C (Immm): calculated and measured properties

Volume: experiment: 10.30 Å³/atom (diffraction) | calculated: r2SCAN+rVV10 10.25 Å³/atom; HSE06+D3 10.28 Å³/atom
Density: experiment: 2.3 g/cm³ (3D-polymerized body-centred orthorhombic, phase C, polycrystal, quenched from 13 GPa, 670 K, X-ray density) | calculated: HSE06+D3 1.94 g/cm³; r2SCAN+rVV10 1.95 g/cm³